Relaxed structures from a DFT study of interstitial Mn in Bi2Se3 (R-3m)

They can include metastable forms and reference structures, such as a clean host or a free molecule. Learned potentials proposed many of the starting structures, and made any amorphous part.

A periodic cell (Bi20MnSe30, charge +3, atomic moments summing to 3.9 μB), relaxed in r2SCAN+rVV10 with forces of up to 0.12 eV/Å left:
51
Lattice="-10.3616 3.5894 0 -4.1447 -4.7858 -9.76 -6.217 -5.9823 9.76" pbc="T T T"
Bi -12.464 -2.444 -7.861
Bi -8.366 -2.315 -7.835
Se -12.518 0.06 -6.391
Se -10.372 -3.548 -6.269
Se -6.027 -3.474 -6.337
Se -14.47 -3.629 -6.244
Mn -4.139 -2.395 -4.884
Se -16.622 -4.767 -3.551
Se -8.317 -4.777 -3.558
Se -12.449 -4.747 -3.518
Se -10.31 -1.255 -3.493
Se -14.488 -0.966 -3.491
Se -6.125 -1.26 -3.378
Bi -6.318 -5.946 -2.055
Bi -18.685 -5.99 -2.001
Bi -10.406 -5.987 -1.998
Bi -14.549 -5.921 -1.996
Bi -8.297 -2.457 -1.89
Bi -12.328 -2.404 -1.917
Bi -10.277 1.116 -1.933
Bi -4.151 -2.372 -1.57
Se -12.483 -7.176 -0.102
Se -8.203 -7.105 -0.118
Se -10.409 -3.587 -0.078
Se -10.372 3.523 -0.076
Se -16.552 -7.185 0.025
Se -8.309 0.005 -0.032
Se -6.296 -3.664 0.111
Se -14.451 -3.594 0.071
Se -12.377 -0.004 0.095
Se -4.127 0.065 0.069
Bi -10.347 -8.398 1.562
Bi -12.53 -4.776 1.909
Bi -16.564 -4.722 1.881
Bi -8.181 -4.824 2.048
Bi -10.312 -1.259 1.989
Bi -1.987 -1.256 1.963
Bi -14.454 -1.193 1.992
Bi -6.177 -1.19 1.995
Se -10.372 -6.214 3.484
Se -14.551 -5.924 3.484
Se -12.411 -2.434 3.512
Se -8.239 -2.413 3.545
Se -4.107 -2.352 3.517
Se -6.181 -5.992 3.551
Se -10.391 -3.55 6.236
Se -6.246 -3.631 6.235
Se -8.47 -7.294 6.33
Se -14.489 -3.631 6.261
Bi -8.367 -4.726 7.789
Bi -12.396 -4.736 7.853

A periodic cell (Bi20MnSe30, charge +1), relaxed in r2SCAN+rVV10:
51
Lattice="-10.3616 3.5894 0 -4.1447 -4.7858 -9.76 -6.217 -5.9823 9.76" pbc="T T T"
Bi -12.478 -2.379 -7.805
Bi -8.316 -2.353 -7.833
Se -14.469 -3.614 -6.251
Se -10.358 -3.554 -6.278
Se -6.077 -3.486 -6.238
Se -12.555 0.125 -6.181
Mn -4.135 -2.396 -4.896
Se -6.075 -1.327 -3.582
Se -14.474 -1.024 -3.577
Se -16.608 -4.763 -3.513
Se -12.449 -4.759 -3.501
Se -8.313 -4.775 -3.504
Se -10.311 -1.249 -3.512
Bi -18.667 -5.989 -1.977
Bi -10.404 -5.986 -1.954
Bi -6.272 -5.948 -1.996
Bi -12.384 -2.338 -2.01
Bi -14.533 -5.948 -1.946
Bi -8.255 -2.431 -1.915
Bi -10.327 1.158 -1.934
Bi -4.142 -2.399 -1.796
Se -12.468 -7.194 -0.09
Se -8.221 -7.124 -0.099
Se -10.354 -3.56 -0.09
Se -10.369 3.549 -0.066
Se -16.536 -7.236 -0.009
Se -8.325 0.055 0
Se -14.505 -3.618 0.079
Se -6.278 -3.645 0.091
Se -12.392 0.014 0.083
Se -4.131 0.039 0.058
Bi -10.355 -8.373 1.806
Bi -16.601 -4.747 1.902
Bi -14.458 -1.195 1.945
Bi -10.329 -1.231 1.941
Bi -12.48 -4.837 1.995
Bi -8.23 -4.827 1.992
Bi -6.194 -1.192 1.973
Bi -1.996 -1.203 1.973
Se -6.186 -5.996 3.497
Se -14.547 -5.932 3.502
Se -12.412 -2.42 3.492
Se -8.257 -2.418 3.504
Se -4.126 -2.354 3.491
Se -10.387 -6.147 3.571
Se -8.43 -7.287 6.236
Se -10.392 -3.565 6.243
Se -14.502 -3.625 6.271
Se -6.228 -3.633 6.262
Bi -12.383 -4.802 7.797
Bi -8.356 -4.778 7.777

A periodic cell (Bi20MnSe30, charge +1, atomic moments summing to 4 μB), relaxed in r2SCAN+rVV10:
51
Lattice="-10.3616 3.5894 0 -4.1447 -4.7858 -9.76 -6.217 -5.9823 9.76" pbc="T T T"
Bi -12.459 -2.417 -7.872
Bi -8.342 -2.311 -7.854
Se -6.107 -3.494 -6.383
Se -12.543 0.098 -6.368
Se -14.471 -3.586 -6.271
Se -10.364 -3.529 -6.296
Mn -4.145 -2.37 -4.893
Se -16.6 -4.751 -3.52
Se -8.284 -4.761 -3.518
Se -12.434 -4.741 -3.507
Se -10.337 -1.224 -3.492
Se -6.102 -1.254 -3.414
Se -14.479 -1.063 -3.422
Bi -18.671 -5.968 -1.985
Bi -10.386 -5.962 -1.986
Bi -14.538 -5.921 -1.991
Bi -6.255 -5.946 -1.982
Bi -12.365 -2.376 -1.927
Bi -8.293 -2.434 -1.904
Bi -10.301 1.152 -1.931
Bi -4.131 -2.369 -1.603
Se -12.473 -7.137 -0.088
Se -8.229 -7.123 -0.081
Se -10.347 -3.565 -0.051
Se -16.562 -7.173 -0.019
Se -14.513 -3.577 0.028
Se -8.297 0.032 -0.003
Se -4.125 0.072 0.047
Se -6.269 -3.607 0.058
Se -12.387 -0.004 0.065
Bi -10.367 -8.361 1.579
Bi -12.495 -4.766 1.901
Bi -16.568 -4.708 1.882
Bi -2.018 -1.221 1.94
Bi -8.242 -4.785 1.958
Bi -14.475 -1.18 1.963
Bi -10.322 -1.221 1.969
Bi -6.189 -1.173 1.964
Se -10.382 -6.074 3.397
Se -6.215 -5.97 3.496
Se -14.522 -5.917 3.468
Se -12.427 -2.402 3.485
Se -8.261 -2.391 3.499
Se -4.12 -2.35 3.486
Se -10.389 -3.554 6.246
Se -14.495 -3.611 6.274
Se -6.232 -3.595 6.251
Se -8.394 -7.236 6.357
Bi -8.335 -4.723 7.796
Bi -12.4 -4.722 7.851
Se -16.59 -2.428 9.69

A periodic cell (Bi20MnSe30, charge +5, atomic moments summing to 2.5 μB), relaxed in r2SCAN+rVV10 with forces of up to 0.11 eV/Å left:
51
Lattice="-10.3616 3.5894 0 -4.1447 -4.7858 -9.76 -6.217 -5.9823 9.76" pbc="T T T"
Bi -12.417 -2.54 -7.916
Bi -8.308 -2.404 -7.83
Se -14.464 -3.58 -6.277
Se -10.356 -3.586 -6.276
Se -6.193 -3.534 -6.319
Se -12.47 0.094 -6.348
Se -16.624 -4.797 -3.583
Se -12.439 -4.775 -3.575
Se -8.261 -4.778 -3.594
Se -10.318 -1.194 -3.553
Se -14.494 -1.168 -3.54
Se -6.173 -1.219 -3.51
Bi -14.553 -5.952 -2.061
Bi -6.259 -5.989 -2.053
Bi -12.431 -2.37 -2.055
Bi -18.682 -5.969 -1.986
Bi -10.377 -5.948 -2.014
Bi -8.288 -2.445 -2.026
Bi -10.156 1.101 -1.875
Bi -4.264 -2.464 -1.819
Se -16.574 -7.166 -0.059
Se -8.279 -7.174 -0.086
Se -12.447 -7.105 -0.051
Se -14.475 -3.601 0.008
Se -10.352 -3.565 -0.04
Se -6.232 -3.612 -0.015
Se -4.148 0.004 0.001
Se -12.496 -0.038 0.068
Se -8.23 -0.006 0.062
Bi -10.438 -8.413 1.739
Bi -16.56 -4.832 1.734
Bi -12.554 -4.689 1.848
Bi -8.354 -4.709 1.784
Bi -14.381 -1.097 1.877
Bi -10.343 -1.229 1.988
Bi -6.146 -1.23 2.002
Bi -2.036 -1.182 1.952
Se -10.316 -5.998 3.443
Se -6.349 -6.031 3.447
Se -14.542 -5.927 3.412
Se -12.466 -2.384 3.495
Se -8.275 -2.42 3.488
Se -4.083 -2.383 3.528
Mn -8.319 -7.181 4.275
Se -10.342 -3.605 6.216
Se -6.263 -3.588 6.241
Se -14.503 -3.662 6.254
Se -8.249 -7.206 6.644
Bi -12.349 -4.797 7.784
Bi -8.301 -4.615 7.924
Se -16.576 -2.396 9.732

A periodic cell (Bi20MnSe30, charge +2, atomic moments summing to 4.6 μB), relaxed in r2SCAN+rVV10:
51
Lattice="-10.3616 3.5894 0 -4.1447 -4.7858 -9.76 -6.217 -5.9823 9.76" pbc="T T T"
Bi -12.463 -2.441 -7.862
Bi -8.347 -2.326 -7.83
Se -6.103 -3.507 -6.354
Se -12.544 0.067 -6.37
Se -10.373 -3.553 -6.271
Se -14.475 -3.61 -6.246
Mn -4.139 -2.394 -4.882
Se -16.612 -4.768 -3.536
Se -12.448 -4.759 -3.515
Se -8.298 -4.784 -3.529
Se -10.333 -1.246 -3.5
Se -6.099 -1.266 -3.398
Se -14.48 -1.085 -3.419
Bi -18.672 -5.989 -1.988
Bi -10.391 -5.982 -1.99
Bi -6.265 -5.963 -1.987
Bi -14.547 -5.939 -1.991
Bi -8.296 -2.455 -1.903
Bi -12.361 -2.4 -1.923
Bi -10.296 1.128 -1.938
Bi -4.125 -2.389 -1.59
Se -12.489 -7.159 -0.084
Se -8.238 -7.139 -0.076
Se -10.374 3.534 -0.068
Se -16.57 -7.187 0.001
Se -14.512 -3.583 0.033
Se -10.348 -3.597 -0.041
Se -8.29 0.007 -0.009
Se -6.26 -3.63 0.069
Se -12.371 -0.021 0.077
Se -4.126 0.054 0.06
Bi -10.372 -8.379 1.582
Bi -12.499 -4.781 1.914
Bi -16.564 -4.724 1.895
Bi -8.233 -4.807 1.98
Bi -14.47 -1.2 1.984
Bi -10.314 -1.241 1.984
Bi -6.19 -1.19 1.983
Bi -2.014 -1.24 1.958
Se -10.381 -6.095 3.412
Se -6.201 -5.986 3.523
Se -14.528 -5.934 3.492
Se -12.412 -2.422 3.506
Se -8.25 -2.413 3.529
Se -4.116 -2.362 3.512
Se -10.387 -3.569 6.237
Se -6.237 -3.623 6.24
Se -8.394 -7.26 6.347
Se -14.487 -3.626 6.263
Bi -8.341 -4.741 7.794
Bi -12.397 -4.739 7.853

A periodic cell (Bi20MnSe30, charge +4, atomic moments summing to 3.2 μB), relaxed in r2SCAN+rVV10:
51
Lattice="-10.3616 3.5894 0 -4.1447 -4.7858 -9.76 -6.217 -5.9823 9.76" pbc="T T T"
Bi -12.493 -2.446 -7.84
Bi -8.374 -2.323 -7.846
Se -10.375 -3.538 -6.281
Se -6.023 -3.443 -6.341
Se -12.6 0.127 -6.318
Se -14.467 -3.641 -6.239
Mn -4.141 -2.393 -4.884
Se -16.623 -4.758 -3.559
Se -12.439 -4.751 -3.529
Se -8.318 -4.754 -3.546
Se -10.311 -1.258 -3.491
Se -14.472 -0.992 -3.482
Se -6.043 -1.326 -3.449
Bi -6.315 -5.95 -2.053
Bi -18.695 -5.977 -2.018
Bi -10.413 -5.997 -2.004
Bi -14.551 -5.918 -2.01
Bi -12.334 -2.398 -1.963
Bi -8.29 -2.47 -1.899
Bi -10.27 1.122 -1.924
Bi -4.136 -2.392 -1.554
Se -12.485 -7.187 -0.129
Se -8.195 -7.123 -0.12
Se -10.365 -3.572 -0.131
Se -10.371 3.533 -0.077
Se -16.54 -7.235 -0.016
Se -8.32 0.055 0.009
Se -14.496 -3.608 0.124
Se -6.304 -3.645 0.113
Se -12.374 0.007 0.12
Se -4.127 0.055 0.07
Bi -10.36 -8.375 1.546
Bi -16.573 -4.71 1.89
Bi -12.526 -4.782 1.957
Bi -8.184 -4.82 2.046
Bi -10.312 -1.263 2.004
Bi -1.988 -1.254 1.966
Bi -14.445 -1.182 1.995
Bi -6.163 -1.201 2.012
Se -10.388 -6.187 3.475
Se -6.178 -6.014 3.537
Se -14.552 -5.923 3.48
Se -12.423 -2.429 3.524
Se -4.1 -2.346 3.534
Se -8.236 -2.421 3.551
Se -6.255 -3.64 6.221
Se -10.393 -3.538 6.233
Se -8.474 -7.327 6.332
Se -14.486 -3.641 6.275
Bi -12.366 -4.734 7.833
Bi -8.369 -4.732 7.787

A periodic cell (Bi20MnSe30, charge +2, atomic moments summing to 4.6 μB), relaxed in r2SCAN+rVV10 with forces of up to 0.29 eV/Å left:
51
Lattice="-10.3616 3.5894 0 -4.1447 -4.7858 -9.76 -6.217 -5.9823 9.76" pbc="T T T"
Se -4.155 -4.767 -9.727
Bi -8.235 -2.434 -7.759
Bi -12.399 -2.379 -7.736
Se -14.462 -3.603 -6.194
Se -10.341 -3.556 -6.203
Se -6.187 -3.61 -6.206
Se -12.444 0.038 -6.228
Se -16.606 -4.763 -3.478
Se -12.457 -4.815 -3.476
Se -8.325 -4.773 -3.5
Se -14.518 -1.17 -3.472
Se -10.373 -1.188 -3.489
Se -6.202 -1.096 -3.373
Bi -8.33 -2.377 -1.953
Bi -10.381 -5.982 -1.943
Bi -18.612 -5.931 -1.851
Bi -14.564 -5.939 -1.921
Bi -6.256 -5.936 -1.949
Bi -12.458 -2.395 -1.946
Bi -4.101 -2.398 -1.89
Bi -10.39 1.124 -1.851
Se -12.448 -7.229 -0.015
Se -8.281 -7.185 0.041
Se -14.567 -3.573 -0.048
Se -10.315 -3.551 -0.028
Se -12.417 -0.007 0.01
Se -16.556 -7.136 0.095
Se -6.235 -3.572 0.067
Se -8.333 -0.036 0.105
Se -4.085 -0.01 0.122
Bi -12.439 -4.789 1.622
Bi -10.39 -8.411 1.947
Bi -14.598 -1.178 1.942
Bi -16.626 -4.726 1.974
Bi -8.294 -4.722 1.952
Bi -10.298 -1.202 1.998
Bi -6.185 -1.195 2.025
Bi -2.025 -1.241 2.024
Se -10.477 -5.899 3.438
Se -12.465 -2.466 3.429
Se -14.387 -5.889 3.454
Se -6.243 -5.943 3.53
Se -4.131 -2.42 3.546
Se -8.276 -2.39 3.567
Mn -12.471 -4.625 4.911
Se -8.268 -7.225 6.309
Se -6.193 -3.626 6.315
Se -14.401 -3.656 6.409
Se -10.476 -3.671 6.381
Bi -8.213 -4.861 7.874
Bi -12.408 -4.784 8.204

A periodic cell (Bi38MnSe57, charge +3, atomic moments summing to 4 μB), relaxed in r2SCAN+rVV10:
96
Lattice="-4.1447 9.5717 -9.76 -14.5063 3.5894 0 -4.1447 11.9646 9.76" pbc="T T T"
Bi -6.2 8.39 -7.758
Bi -12.444 11.937 -7.829
Bi -16.596 11.961 -7.836
Bi -8.289 11.985 -7.764
Se -4.123 7.167 -6.257
Se -14.515 10.764 -6.288
Se -6.185 10.799 -6.258
Se -12.424 14.34 -6.3
Se -16.559 14.367 -6.308
Se -8.307 14.402 -6.286
Se -10.367 10.78 -6.25
Se -10.395 5.953 -3.499
Se -6.212 5.973 -3.508
Se -16.57 9.577 -3.469
Se -12.456 9.586 -3.501
Se -8.286 9.572 -3.51
Se -4.109 9.562 -3.508
Se -14.527 13.203 -3.485
Se -10.366 13.21 -3.489
Se -6.207 13.189 -3.508
Se -8.267 16.746 -3.452
Se -16.567 16.768 -3.486
Se -12.434 16.951 -3.408
Bi -8.289 4.766 -1.995
Bi -10.38 8.362 -2.001
Bi -6.206 8.365 -1.998
Bi -12.443 11.997 -1.981
Bi -8.285 11.983 -1.993
Bi -18.657 15.555 -1.983
Bi -12.442 4.785 -1.9
Bi -4.136 4.815 -1.928
Bi -14.49 8.38 -1.921
Bi -16.583 11.959 -1.938
Bi -14.566 15.575 -1.933
Bi -10.28 15.569 -1.885
Bi -6.199 15.551 -1.91
Bi -16.586 19.137 -1.892
Bi -8.246 19.126 -1.891
Bi -12.412 19.179 -1.542
Se -8.286 7.117 -0.088
Se -10.403 10.794 -0.074
Se -6.185 10.808 -0.059
Se -10.353 3.61 0.021
Se -6.217 3.588 0
Se -2.082 3.569 -0.02
Se -12.414 7.187 -0.003
Se -4.142 7.2 -0.011
Se -14.476 10.761 0.015
Se -12.408 14.345 0.034
Se -16.581 14.392 -0.02
Se -8.315 14.371 -0.031
Se -18.651 17.915 0.023
Se -20.756 21.545 -0.013
Se -16.582 21.517 0.013
Se -8.311 21.529 0.005
Se -14.539 17.909 0.062
Se -10.321 17.923 0.075
Se -12.438 21.598 0.088
Bi -8.312 9.537 1.54
Bi -10.348 5.922 1.891
Bi -6.251 5.929 1.885
Bi -14.499 5.984 1.903
Bi -16.596 9.582 1.913
Bi -12.479 9.592 1.891
Bi -4.137 9.579 1.895
Bi -10.443 13.147 1.889
Bi -6.159 13.139 1.936
Bi -14.525 13.168 1.912
Bi -18.647 20.346 1.942
Bi -12.439 16.735 1.993
Bi -8.282 16.721 1.983
Bi -16.575 16.752 1.985
Bi -14.519 20.352 2.001
Se -14.508 8.386 3.448
Se -10.224 8.436 3.405
Se -6.323 8.412 3.372
Se -8.291 11.758 3.411
Se -16.599 11.965 3.452
Se -12.457 11.971 3.453
Se -18.663 15.537 3.489
Se -14.518 15.529 3.509
Se -10.358 15.508 3.491
Se -6.197 15.513 3.487
Se -12.438 19.145 3.512
Se -16.615 19.155 3.511
Mn -8.29 9.562 4.877
Se -14.486 10.77 6.31
Se -16.578 14.35 6.313
Se -12.417 14.314 6.287
Se -8.3 14.378 6.301
Se -18.67 17.939 6.31
Se -10.256 10.729 6.387
Se -6.359 10.705 6.352
Bi -14.49 13.153 7.849
Bi -10.328 13.213 7.873
Bi -6.232 13.221 7.868

A periodic cell (Bi38MnSe57, charge +3, atomic moments summing to 4 μB), relaxed in r2SCAN+rVV10:
96
Lattice="-4.1447 9.5717 -9.76 -14.5063 3.5894 0 -4.1447 11.9646 9.76" pbc="T T T"
Se -4.156 9.566 -9.748
Bi -6.192 8.39 -7.751
Bi -12.439 11.947 -7.822
Bi -16.582 11.964 -7.826
Bi -8.282 11.992 -7.765
Se -14.51 10.768 -6.262
Se -16.56 14.37 -6.284
Se -12.433 14.352 -6.28
Se -8.309 14.401 -6.264
Se -4.121 7.165 -6.237
Se -10.365 10.789 -6.23
Se -6.191 10.798 -6.239
Se -10.389 5.953 -3.519
Se -6.215 5.964 -3.528
Se -16.575 9.574 -3.494
Se -12.458 9.588 -3.521
Se -8.293 9.569 -3.537
Se -4.123 9.569 -3.534
Se -14.526 13.201 -3.506
Se -10.37 13.205 -3.512
Se -6.206 13.181 -3.532
Se -8.27 16.747 -3.476
Se -16.56 16.765 -3.507
Se -12.431 16.885 -3.411
Bi -8.297 4.759 -1.994
Bi -10.388 8.363 -2.007
Bi -6.214 8.362 -2.005
Bi -16.595 11.966 -1.951
Bi -12.456 11.999 -1.987
Bi -8.292 11.98 -2.004
Bi -18.653 15.559 -1.989
Bi -12.452 4.773 -1.917
Bi -4.141 4.803 -1.937
Bi -14.503 8.377 -1.931
Bi -6.205 15.543 -1.924
Bi -14.554 15.577 -1.93
Bi -10.29 15.558 -1.89
Bi -16.588 19.124 -1.893
Bi -8.253 19.11 -1.888
Bi -12.417 19.15 -1.565
Se -8.287 7.132 -0.08
Se -10.396 10.794 -0.072
Se -6.183 10.798 -0.072
Se -10.354 3.599 0.016
Se -6.217 3.588 0
Se -2.081 3.579 -0.015
Se -12.423 7.186 -0.01
Se -4.149 7.197 -0.013
Se -14.493 10.771 0.008
Se -16.582 14.38 -0.01
Se -12.423 14.358 0.029
Se -8.3 14.359 -0.026
Se -18.65 17.927 0.013
Se -20.738 21.535 -0.006
Se -16.575 21.52 0.014
Se -14.541 17.919 0.075
Se -10.329 17.923 0.074
Se -12.437 21.582 0.08
Bi -8.306 9.567 1.563
Bi -10.344 5.934 1.891
Bi -6.246 5.944 1.896
Bi -14.489 5.995 1.92
Bi -16.592 9.597 1.926
Bi -12.474 9.609 1.889
Bi -4.135 9.593 1.895
Bi -6.17 13.139 1.933
Bi -14.52 13.175 1.925
Bi -10.431 13.158 1.894
Bi -16.578 16.748 1.991
Bi -12.432 16.738 2.006
Bi -8.269 16.719 1.989
Bi -18.637 20.34 1.953
Bi -14.51 20.356 2.006
Se -10.253 8.436 3.403
Se -6.305 8.419 3.399
Se -8.292 11.824 3.415
Se -14.5 8.4 3.469
Se -16.606 11.974 3.478
Se -12.454 11.971 3.477
Se -18.67 15.54 3.51
Se -14.518 15.537 3.534
Se -10.354 15.513 3.515
Se -6.199 15.516 3.509
Se -16.601 19.149 3.535
Se -12.431 19.149 3.54
Mn -8.29 9.56 4.877
Se -14.48 10.76 6.284
Se -16.586 14.335 6.292
Se -12.416 14.315 6.264
Se -8.29 14.364 6.28
Se -18.67 17.936 6.287
Se -10.274 10.721 6.36
Se -6.329 10.704 6.354
Bi -14.494 13.137 7.836
Bi -10.334 13.199 7.862
Bi -6.235 13.208 7.868

A periodic cell (Bi38MnSe57, charge +2, atomic moments summing to 4.6 μB), relaxed in r2SCAN+rVV10:
96
Lattice="-4.1447 9.5717 -9.76 -14.5063 3.5894 0 -4.1447 11.9646 9.76" pbc="T T T"
Se -4.157 9.567 -9.75
Bi -6.193 8.387 -7.752
Bi -12.441 11.943 -7.818
Bi -16.585 11.963 -7.823
Bi -8.285 11.989 -7.763
Se -14.513 10.767 -6.263
Se -12.438 14.348 -6.272
Se -16.565 14.369 -6.282
Se -8.311 14.399 -6.264
Se -4.123 7.169 -6.234
Se -10.368 10.785 -6.229
Se -6.194 10.795 -6.238
Se -10.385 5.959 -3.52
Se -6.211 5.969 -3.529
Se -16.572 9.577 -3.495
Se -12.456 9.586 -3.523
Se -8.293 9.576 -3.536
Se -4.126 9.568 -3.531
Se -14.53 13.2 -3.504
Se -10.366 13.206 -3.512
Se -6.209 13.183 -3.532
Se -8.27 16.75 -3.485
Se -16.562 16.767 -3.513
Se -12.431 16.859 -3.409
Bi -8.294 4.765 -1.997
Bi -10.385 8.369 -2.006
Bi -6.214 8.366 -2.004
Bi -12.456 11.998 -1.989
Bi -8.291 11.981 -2.001
Bi -18.65 15.561 -1.997
Bi -12.445 4.779 -1.919
Bi -4.138 4.81 -1.94
Bi -14.5 8.38 -1.934
Bi -16.595 11.966 -1.947
Bi -6.203 15.548 -1.932
Bi -14.549 15.57 -1.923
Bi -10.295 15.559 -1.897
Bi -16.588 19.12 -1.901
Bi -8.249 19.113 -1.899
Bi -12.417 19.149 -1.569
Se -8.29 7.136 -0.073
Se -10.4 10.795 -0.071
Se -6.181 10.796 -0.067
Se -10.353 3.601 0.014
Se -6.217 3.589 0
Se -2.081 3.579 -0.014
Se -12.421 7.187 -0.008
Se -4.156 7.195 -0.011
Se -14.494 10.773 0.006
Se -16.589 14.376 0
Se -12.431 14.363 0.015
Se -8.292 14.357 -0.012
Se -18.642 17.933 0.004
Se -20.737 21.535 -0.004
Se -16.568 21.523 0.012
Se -14.542 17.922 0.07
Se -10.323 17.925 0.073
Se -12.433 21.581 0.073
Bi -8.307 9.569 1.569
Bi -10.35 5.934 1.9
Bi -6.255 5.943 1.904
Bi -14.496 5.993 1.921
Bi -16.597 9.594 1.926
Bi -12.477 9.608 1.898
Bi -4.134 9.599 1.903
Bi -6.177 13.146 1.927
Bi -14.52 13.173 1.934
Bi -10.426 13.159 1.9
Bi -18.635 20.342 1.95
Bi -16.579 16.749 2
Bi -12.432 16.739 2.003
Bi -8.268 16.722 1.992
Bi -14.509 20.353 2.006
Se -10.263 8.437 3.411
Se -6.312 8.423 3.409
Se -8.293 11.853 3.414
Se -14.506 8.399 3.472
Se -16.603 11.974 3.482
Se -12.453 11.97 3.486
Se -18.667 15.541 3.515
Se -14.514 15.537 3.534
Se -10.358 15.513 3.515
Se -6.194 15.518 3.507
Se -12.431 19.144 3.538
Se -16.597 19.152 3.533
Mn -8.291 9.56 4.877
Se -10.266 10.719 6.349
Se -6.32 10.706 6.347
Se -14.481 10.761 6.28
Se -16.579 14.338 6.289
Se -12.413 14.319 6.264
Se -8.285 14.37 6.273
Se -18.664 17.939 6.282
Bi -14.489 13.141 7.835
Bi -10.326 13.201 7.854
Bi -6.228 13.211 7.859

A periodic cell (Bi20MnSe30, charge +3, atomic moments summing to 3.8 μB), relaxed in r2SCAN+rVV10 with forces of up to 0.15 eV/Å left:
51
Lattice="-10.3616 3.5894 0 -4.1447 -4.7858 -9.76 -6.217 -5.9823 9.76" pbc="T T T"
Bi -12.436 -2.401 -7.786
Bi -8.254 -2.368 -7.776
Se -14.527 -3.578 -6.267
Se -10.362 -3.573 -6.266
Se -6.239 -3.565 -6.238
Se -12.43 -0.001 -6.249
Se -16.549 -4.807 -3.474
Se -12.41 -4.817 -3.464
Se -8.302 -4.815 -3.491
Se -14.508 -1.195 -3.513
Se -10.386 -1.208 -3.509
Se -6.26 -1.214 -3.537
Bi -6.196 -5.964 -1.952
Bi -8.319 -2.416 -1.968
Bi -4.204 -2.376 -2.003
Bi -10.38 1.216 -2.002
Bi -18.53 -6.065 -1.898
Bi -12.443 -2.258 -1.876
Bi -14.534 -5.927 -1.812
Bi -10.291 -5.943 -1.818
Se -16.631 -7.161 -0.061
Se -12.471 0.009 -0.06
Se -8.236 0.044 -0.073
Se -12.436 -7.185 0.027
Se -8.277 -7.225 -0.005
Se -14.506 -3.581 0.01
Se -10.365 -3.577 -0.014
Se -6.208 -3.575 -0.02
Se -4.137 0.023 -0.021
Se -10.366 3.573 -0.015
Bi -8.289 -4.942 1.826
Bi -10.545 -1.121 1.849
Bi -6.08 -1.116 1.828
Bi -10.351 -8.386 1.95
Bi -12.419 -4.787 1.932
Bi -14.576 -1.175 1.942
Bi -16.554 -4.8 1.993
Bi -2.066 -1.145 1.97
Se -8.311 -2.368 3.121
Se -14.479 -5.961 3.519
Se -10.342 -5.984 3.478
Se -6.233 -5.977 3.503
Se -4.149 -2.364 3.487
Se -12.433 -2.342 3.472
Mn -8.305 -2.372 5.492
Se -8.303 -7.167 6.242
Se -14.487 -3.607 6.242
Se -10.298 -3.555 6.274
Se -6.276 -3.562 6.262
Bi -12.558 -4.882 7.867
Bi -8.252 -4.854 7.9

A periodic cell (Bi38MnSe57, charge +2, atomic moments summing to 4.6 μB), relaxed in r2SCAN+rVV10 with forces of up to 0.12 eV/Å left:
96
Lattice="-4.1447 9.5717 -9.76 -14.5063 3.5894 0 -4.1447 11.9646 9.76" pbc="T T T"
Se -18.599 13.138 -9.683
Bi -6.22 8.362 -7.776
Bi -16.555 11.932 -7.781
Bi -12.421 11.965 -7.827
Bi -8.294 11.968 -7.772
Se -4.139 7.14 -6.279
Se -14.472 10.731 -6.28
Se -10.378 10.774 -6.254
Se -16.548 14.345 -6.26
Se -12.434 14.352 -6.291
Se -8.288 14.367 -6.26
Se -6.208 10.765 -6.249
Se -6.194 5.946 -3.467
Se -16.573 9.597 -3.459
Se -12.438 9.569 -3.453
Se -8.309 9.55 -3.492
Se -4.135 9.566 -3.497
Se -14.495 13.173 -3.465
Se -10.384 13.175 -3.498
Se -6.217 13.169 -3.508
Se -16.555 16.748 -3.504
Se -12.459 16.794 -3.482
Se -8.29 16.795 -3.485
Se -10.354 5.97 -3.444
Bi -6.212 8.356 -1.983
Bi -8.304 11.963 -1.992
Bi -18.637 15.555 -1.988
Bi -10.377 15.588 -1.98
Bi -6.212 15.575 -1.98
Bi -16.566 19.149 -1.981
Bi -12.387 4.763 -1.891
Bi -8.264 4.778 -1.904
Bi -4.094 4.836 -1.886
Bi -14.507 8.426 -1.895
Bi -10.363 8.373 -1.903
Bi -16.561 11.996 -1.921
Bi -12.42 11.97 -1.92
Bi -14.505 15.562 -1.926
Bi -12.46 19.169 -1.923
Bi -8.228 19.158 -1.896
Se -6.217 10.723 -0.071
Se -8.334 14.383 -0.078
Se -18.613 17.976 -0.058
Se -10.379 3.595 -0.006
Se -6.2 3.574 0.01
Se -12.445 7.174 0.01
Se -8.277 7.202 0.02
Se -4.139 7.184 0.003
Se -14.51 10.752 -0.013
Se -10.341 10.776 -0.005
Se -16.587 14.38 -0.006
Se -12.41 14.357 0.005
Se -14.517 17.968 0
Se -10.358 17.954 0.006
Se -20.72 21.535 -0.007
Se -16.56 21.523 -0.001
Se -2.061 3.639 0.079
Se -12.464 21.514 0.056
Bi -6.238 13.149 1.561
Bi -10.369 5.98 1.924
Bi -6.223 5.961 1.928
Bi -8.278 9.527 1.903
Bi -4.178 9.538 1.903
Bi -12.423 9.579 1.907
Bi -14.521 13.174 1.908
Bi -10.39 13.186 1.899
Bi -8.358 16.747 1.879
Bi -16.575 16.774 1.905
Bi -12.453 16.752 1.916
Bi -18.609 20.327 1.91
Bi -14.482 5.988 1.995
Bi -16.573 9.597 1.986
Bi -14.507 20.333 1.981
Se -12.431 11.983 3.447
Se -8.175 12.033 3.408
Se -6.226 15.444 3.379
Se -18.762 15.608 3.386
Se -14.477 8.399 3.495
Se -10.347 8.382 3.457
Se -6.211 8.359 3.468
Se -16.588 12.008 3.475
Se -14.523 15.556 3.456
Se -10.381 15.562 3.459
Se -16.581 19.137 3.492
Se -12.439 19.123 3.505
Mn -6.23 13.249 4.881
Se -14.495 10.79 6.257
Se -10.352 10.784 6.263
Se -16.554 14.357 6.298
Se -12.41 14.361 6.307
Se -6.204 10.89 6.374
Se -8.171 14.32 6.383
Se -18.754 17.89 6.36
Bi -14.489 13.161 7.841
Bi -10.366 13.139 7.86
Bi -6.184 13.163 8.2
